crystal & space group & case & method & result & lab value \\
\hline
beta-Co & - & - & HSEsol & calculated bandgap 0.00 eV & band gap 0 eV (A1, metallic, no gap) \\
NbRu2Al & No. 123 & - & DFT-r2SCAN & atomic volume 14.5 Å³ per atom & NbRu2Al (Fm-3m): volume 14.43 Å³/atom (diffraction) \\
Fe6RuIr & P-6m2 & 1 + 1 superlattice & TM & near-Fermi-level density of states (DOS, window half-width ≈ 0.4 eV) 1.219 states/eV per atom & - \\
TiFeIrGa & No. 216 & - & PET-OMat-S (machine-learned potential) & bulk modulus K 200 GPa & - \\